{"formula": "TiHf₂Se₆", "case": "sheet, uniaxial ΔL/L0 = -2% along the in-plane direction orthogonal to a shortest lattice vector", "xc": "DFT-PBEsol", "strain energy per atom [meV per atom]": 3.196, "uniaxial membrane stress (negative in compression) [N/m]": -1.364}
{"formula": "cubic GeHfO₃", "sg": "Pm-3m", "xc": "DFT-PBEsol", "calculated band-gap energy [eV]": 1.45}
{"formula": "dhcp La", "xc": "CHGNet 0.3.0 (machine-learned potential)", "frequency of the lowest Γ-point optical mode (negative values denote imaginary frequencies) [cm-1]": 12.17}
{"formula": "trigonal GeSi₂", "sg": "P-3m1", "xc": "DFT (LDA)", "mean atomic volume [Å³ per atom]": 20.5}
{"formula": "cubic Ta", "sg": "Im-3m", "xc": "PW91", "mean atomic volume [Å³ per atom]": 18.3, "observed": "volume = 18.06 Å³/atom (diffraction)"}
{"formula": "tetragonal CrMg₂O₄", "sg": "I4/mmm", "case": "fixed Cd₂CrO₄ cell", "xc": "DFT-PBE", "mean nearest-neighbor separation [Å]": 1.967, "mean first-shell distance at the Mg site [Å]": 2.064}
{"formula": "PbCdSe2O6", "sg": "Pm", "xc": "MACE-MPA-0 (machine-learned potential)", "mean atomic volume [Å³ per atom]": 15.6}
{"formula": "tetragonal NiPdFe₆", "sg": "P4/mmm", "case": "(001) biaxial strain, ε = -4.5%", "xc": "EAM (force field)", "remark": "doubtful: it relaxed to a cell whose proportions differ from the given one's by over 8%", "mean atomic volume [Å³ per atom]": 11.7}
{"formula": "Te", "sg": "C2/m", "xc": "DFT-PBE", "a-axis length [Å]": 7.659, "lattice parameter b [Å]": 4.418, "cell length c [Å]": 5.847, "density [g/cm³]": 6.426, "mean nearest-neighbor separation [Å]": 3.099, "conventional unit cell angle β [degrees]": 90.31, "observed": "Te (hexagonal-rhombohedral, metallic, P3121): density = 6.24 g/cm³"}
{"formula": "trigonal Bi₃Sb₃Se₄S₂", "sg": "P3m1", "case": "P = 3 GPa", "xc": "rev-vdW-DF2", "density of electronic states g(E) within roughly 0.4 eV on either side of the Fermi level [states/eV per atom]": 0.173}
{"formula": "rhombohedral NbLiS₃", "sg": "R3c", "case": "(0001) biaxial strain, ε = -1.5%", "xc": "DFT-r2SCAN", "a-axis length [Å]": 6.204, "cell length c [Å]": 17.24, "density [g/cm³]": 3.399, "mean nearest-neighbor separation [Å]": 2.340, "d_min(Nb–first shell) [Å]": 2.299, "d_max from Nb to its first coordination shell [Å]": 2.299}
{"formula": "orthorhombic ordered Zr₀.₅Ti₀.₅Si", "sg": "Pmn2₁", "case": "under uniaxial strain of +3% in the [100] direction", "xc": "PET-OMat-S (machine-learned potential)", "mean atomic volume [Å³ per atom]": 16.6}
{"formula": "trigonal Al₄TeSe₂S", "sg": "P3m1", "case": "[1-100]–[0001] shear strain: +2.25%", "xc": "PBE+D4", "strain energy per atom [meV per atom]": 0.389, "shear stress component [GPa]": 0.227}
{"formula": "orthorhombic MoTiN₂", "sg": "Pmm2", "xc": "DFT-PBEsol", "ΔEf [eV per atom]": -1.29}
{"formula": "orthorhombic NbTi₂Hf₃N₆", "sg": "Amm2", "case": "under uniaxial strain of +4.5% in the [100] direction", "xc": "DFT-PBEsol", "mean atomic volume [Å³ per atom]": 11.0}
{"formula": "tetragonal ordered Cd₀.₅Hg₀.₅Se", "sg": "P4/mmm", "case": "Amm2 starting geometry", "xc": "LAK", "density of electronic states g(E) within roughly 0.2 eV on either side of the Fermi level [states/eV per atom]": 0.268, "Fermi velocity averaged over the Fermi surface [10⁵ m/s]": 5.150}
{"formula": "trigonal Zr₂VSe₆", "sg": "P-3m1", "xc": "DFT-PBEsol", "net spin moment [μ_B/atom]": 0.12}
{"formula": "zinc-blende CdS", "sg": "F-43m", "xc": "DFT-r2SCAN", "calculated band-gap energy [eV]": 1.53, "observed": "band gap = 2.4 eV (sphalerite)"}
{"formula": "BiSb₃S₆", "case": "sheet", "xc": "DFT (LDA)", "ionization potential (IP) [eV]": 5.97}
{"formula": "tetragonal ordered W₀.₂Mo₀.₈", "sg": "I4/mmm", "xc": "DFT-PBEsol", "density of electronic states g(E) within roughly 0.2 eV on either side of the Fermi level [states/eV per atom]": 0.944}
{"formula": "orthorhombic GeSe₂", "sg": "Ibam", "xc": "r2SCAN+D3(BJ)", "mean atomic volume [Å³ per atom]": 29.1}
{"formula": "tetragonal Al₄CuRh", "sg": "I422", "case": "under uniaxial strain of -1% in the [001] direction", "xc": "PET-OMAD-S (machine-learned potential)", "strain energy per atom [meV per atom]": 0.647, "uniaxial stress (+ tensile, − compressive) [GPa]": -1.436}
{"formula": "WS2", "case": "sheet", "xc": "HSEsol", "calculated band-gap energy [eV]": 2.28}
{"formula": "rhombohedral ordered W₀.₅Mo₀.₅N", "sg": "R3", "case": "(11-20) in-plane biaxial strain of +2.4%, no out-of-plane cell relaxation", "xc": "MACE-MPA-0 (machine-learned potential)", "strain energy per atom [meV per atom]": 34.55, "avg. in-plane stress (+ = tension) [GPa]": 21.36}